CrAsO4 [I41md]; PBE0; volume 9.5 Å^3/atom
LaHg2F7 [Immm]; r2SCAN; net magnetization 0.00 μB per atom
Th4U3Tc3 [P63mc], NM calculation; r2SCAN; enthalpy of formation -0.02 eV per atom
C15 HfFe2; r2SCAN; largest atomic magnetic moment 2.46 μB; magnetic polarization J 0.99 T; abs((N_↑ − N_↓)/(N_↑ + N_↓)) at EF 5 %; lowest energy among non-FM spin configurations, referenced to FM 116 meV per magnetic atom [observed: saturation moment per atom 1.12 μB (4.2 K, saturation magnetization)]